Ba3SrF4I4 [I4mm] by HSE06@PBE → computed bandgap energy 5.21 eV
CoNiGeSi [Pmn21] by optB86b-vdW → computed bandgap energy 0.00 eV
rutile-type MgF2(100), 4.7 Å thick layer by HSE06@PBE → computed bandgap energy 8.57 eV [experimental value: bulk MgF2 (P42/mnm): optical gap 11.8 eV (single crystal)]
Ga2Al2As3Sb(11-20) [R3m], 10.4 Å thick layer by HSE → computed bandgap energy 1.31 eV
Al2NP(11-20) [R3m], 6.9 Å thick layer by HSE06+D3(BJ) → computed bandgap energy 2.23 eV
Al4P3As [Amm2] by GGA-PBE → computed bandgap energy 1.36 eV
RuCoNi(010) [P21/m], 3.8 Å thick layer by GGA-PBEsol → computed bandgap energy 0.00 eV
3R-WS2, sheet, 3 layers thick by HSE06@PBE → computed bandgap energy 1.63 eV [experimental value: WS2 (R3m): optical gap 2.0 eV (nanostructure, 1 layer, 295 K, photoluminescence)]
W2MoGeSi5(010) [Cm], 6.9 Å thick layer by GGA-PBE → computed bandgap energy 0.00 eV
NaO2, (010) film, about 8 Å thick by optB86b-vdW → computed bandgap energy 0.00 eV
Janus SnSSe, sheet, 1 monolayer by r²SCAN → computed bandgap energy 1.22 eV [experimental value: SnSSe (alloy, P-3m1): band gap 1.59 eV (nanostructure, diffuse reflectance)]
BiSbSe3 [Pnma] by HSE06@PBE → computed bandgap energy 1.28 eV